Simulation summary

We ran DFT-r2SCAN on RbMg4Sb3 (P4/mmm) and found that its total magnetic moment per atom is 0.0 μ_B/atom.

When K3InF6 (P21/c) is calculated with DFT-r2SCAN, the ΔEf is -3.0 eV per atom.

When GeS (germanium monosulfide) (R3m) is calculated with r²SCAN+rVV10, the average volume per atom is 21 Å3/atom. When GeS (Pnma) is measured, the volume is 20.48 Å³/atom (diffraction).

When YCo3 (R-3m) is calculated with DFT-PBE, the average volume per atom is 15 Å3/atom. Measurements on it find a volume of 14.77 Å³/atom (diffraction).

When TaCoC (Pnma) is calculated with DFT-r2SCAN, the D_calc is 13.64 g/cm3, the formation energy ΔEcp relative to the most competing phases is 301 meV/atom, the E_coh per atom is 6.92 eV per atom and the DOS at EF is 0.17 per eV per atom.

We ran DFT-r2SCAN on VFe2Co3H3 (P31m) and found that its ΔEf is 0.0 eV per atom.

When MgBe2As2 (P-3m1) is calculated with DFT-HSE06, the calculated Eg is 1.0 eV.

We ran DFT-r2SCAN on Mn3FeGaSe6 (P63) and found that its ΔEf is -0.7 eV per atom.

We ran r²SCAN+rVV10 on Sr4Ag2C6Se5 (P321) and found that its ΔEf is -1.1 eV per atom.

We ran DFT-r2SCAN on MnNi3CuZn (C2) and found that its maximum local magnetic moment is 3.63 μ_B, its magnetization is 0.89 T, its absolute DOS spin polarization at EF is 38 % and its energy advantage of parallel spin alignment over the best alternative arrangement is 30 meV per magnetic atom.

When Fe3VS4 (Cc) is calculated with r²SCAN+rVV10, the total magnetic moment per atom is 0.0 μ_B/atom.

When Hf3Ta2Ge3C (P63/mcm) (compare: mixture) is calculated with BEEF-vdW against the same mixture, the reaction energy for formation from competing phases with the BEEF-vdW functional is -61 meV/atom.

When FeC7Br2 (P2/m) is calculated with r²SCAN+rVV10 (remark: the magnetic order is undecided), the total magnetic moment per atom is 0.4 μ_B/atom.

We ran DFT-HSE06 on Mg3B2N4 (P42/mcm) and found that its calculated Eg^dir is 3.64 eV.

We ran DFT-HSE06 on Pr2CuGaO6 (P21/c) (remark: 4f levels left out) and found that its calculated Eg is 2.2 eV.

We ran r²SCAN+rVV10 on Mn5Fe2S8 (C2) and found that its total magnetic moment per atom is 0.3 μ_B/atom.

We ran DFT-r2SCAN on Mg3Co4Ge4 (Immm) and found that its ΔEf is -0.1 eV per atom.

When TaPt3 (P63/mmc) is calculated with DFT-PBE, the total magnetic moment per atom is 0.0 μ_B/atom.

We ran PBEsol+DMFT at 600 K with a fixed double counting on Y2FeGe6 (Amm2) (double counting: fixed, kelvin: 600) and found that its magnetic-ion character at the poorer band edge in DMFT, set to 0 if gapless or if a wide band determines the gap is 0.0 %.

We ran r²SCAN+rVV10 on Rb2MoO4 (rubidium molybdate) (C2/m) and found that its G is 10 GPa and its modulus of elasticity is 28 GPa.

We ran DFT-r2SCAN on BeB11C3 (Cm) and found that its average volume per atom is 7 Å3/atom.

We ran DFT-r2SCAN on BaGdCuTe3 (Cmcm) and found that its maximum local magnetic moment is 7.02 μ_B, its magnetization is 0.00 T and its energy advantage of parallel spin alignment over the best alternative arrangement is -1 meV per magnetic atom.

We ran DFT-r2SCAN on NaAgZr2F11 (C2/m) and found that its ΔEf is -3.4 eV per atom.

We ran r²SCAN+rVV10 on NaIrS2 (P-3m1) and found that its D_calc is 6.57 g/cm3, its formation energy ΔEcp relative to the most competing phases is -60 meV/atom and its E_coh per atom is 4.56 eV per atom.